HSE06@PBE gives SnO2 [Pna21] a calculated band gap Eg of 3.70 eV. Experiment gives SnO2 (tetragonal, P42/mnm) a band gap of 3.6 eV. BLYP gives CuBiSeO [P4/nmm, no. 129] a calculated band gap Eg of 0.32 eV. As measured, it has a band gap of 0.82 eV (ZrSiCuAs type). rev-vdW-DF2 predicts that GaB3N2P2 [Pmm2] has a calculated band gap Eg of 0.42 eV. HSE06@PBE predicts that tetragonal NbNaO3 [P4/mbm, no. 127] has a calculated band gap Eg of 3.51 eV. Experimentally, NbNaO3 (Pbcm) has a band gap of 3.26 eV. HSE06 gives Si2N2O [Cmc21, no. 36] a calculated band gap Eg of 6.56 eV. r2SCAN0 gives AlCu2ScO4 [P-3m1, no. 164] a calculated band gap Eg of 4.48 eV. PBE gives Hf3NbO8 [C222, no. 21] ([100] axis strained uniaxially by +2.4%) a calculated band gap Eg of 0.00 eV. r²SCAN predicts that In2Ga2P3As [R3m] (+1.5% uniaxial strain along [0001]) has a calculated band gap Eg of 0.53 eV. HSE06@PBE gives Al2Li2SiGe3O12 [P1, no. 1] ([100] axis strained uniaxially by -0.8%) a calculated band gap Eg of 5.49 eV. PBEsol gives a sheet of WMoS4 (+2% uniaxial strain in its plane, at right angles to a shortest lattice vector) a calculated band gap Eg of 1.73 eV. PBE0@PBE predicts that RbClF2 [R-3m] has a calculated band gap Eg of 6.21 eV. GW (G₀W₀@PBE) gives ZnMgO2 [P4/mmm, no. 123] (-4.5% strain along the [100] axis, no transverse cell relaxation) a calculated band gap Eg of 3.72 eV. Experiment gives ZnMgO2 (alloy, P63mc) a band gap of 4.5 eV (film). HSE06@PBE predicts that KMgAs [P4/nmm] (-3% biaxial strain in the (100) plane) has a calculated band gap Eg of 1.91 eV. rev-vdW-DF2 predicts that Co2OSeI2 [Pmm2] has a calculated band gap Eg of 0.00 eV. HSE06 predicts that a nanosheet of GaSe has a calculated band gap Eg of 2.58 eV. PW91 predicts that RuCo2Ni2Si10 [I4mm] (-2.25% biaxial strain in the (001) plane, other dimensions held) has a calculated band gap Eg of 0.00 eV. PBE gives cuprite Cu2O ((001) plane strained biaxially by +2.4%, remaining dimensions unchanged) a calculated band gap Eg of 0.41 eV. When unstrained Cu2O (Pn-3m) is measured, the band gap is 2.1 eV (direct). PBE predicts that GeSi9 [R3m, no. 160] (-0.75% isotropic strain within the (0001) plane) has a calculated band gap Eg of 0.50 eV. r²SCAN predicts that B1 AgCl has a calculated band gap Eg of 1.43 eV. As measured, AgCl (Fm-3m) has a band gap of 3.25 eV. PBEsol predicts that a sheet of WTiSe3Te (-1.5% biaxial strain in its plane) has a calculated band gap Eg of 0.00 eV. HSE06@PBE predicts that ZnHgS2 [R3m, no. 160] (pressure: 4 GPa) has a calculated band gap Eg of 1.42 eV. GW (G₀W₀@PBE) predicts that AlF3 [Pm-3m] (+2% biaxial strain in the (001) plane) has a calculated band gap Eg of 12.10 eV. In the lab, unstrained AlF3 (R-3c) shows a band gap of 11.0 eV (approximate value). r²SCAN predicts that AlGaInP3 [Cm, no. 8] has a calculated band gap Eg of 1.83 eV. PBE predicts that Al2GaP3 [P3m1, no. 156] has a calculated band gap Eg of 1.59 eV. PBE gives Mg2Sr [I4/mmm, no. 139] a calculated band gap Eg of 0.00 eV. HSE06@PBE predicts that Ge2Si3 [C2/m, no. 12] (-1% isotropic strain within the (001) plane) has a calculated band gap Eg of 0.93 eV. HSE06 predicts that a nanosheet of InSbSe2Te has a calculated band gap Eg of 1.14 eV. PBE predicts that ZrSi3O8 [P3m1, no. 156] has a calculated band gap Eg of 4.55 eV. GW (G₀W₀@LDA) predicts that Cs2ClBr [P4/mmm] has a calculated band gap Eg of 7.00 eV. GLLB-SC predicts that LiCl [Fm-3m, no. 225] (pressure: 3 GPa) has a calculated band gap Eg of 10.86 eV. When LiCl (NaCl structure, Fm-3m) at ambient pressure is measured, the band gap is 9.4 eV. mBJ gives O3-ScNaO2 [R-3m, no. 166] ([0001] axis strained uniaxially by +1.2%) a calculated band gap Eg of 5.44 eV. PBE predicts that B2NP [R3m, no. 160] ((11-20) plane strained biaxially by +1.6%, remaining dimensions unchanged) (remark: doubtful: the gap is so narrow that the bands may be crossed or inverted) has a calculated band gap Eg of 0.12 eV.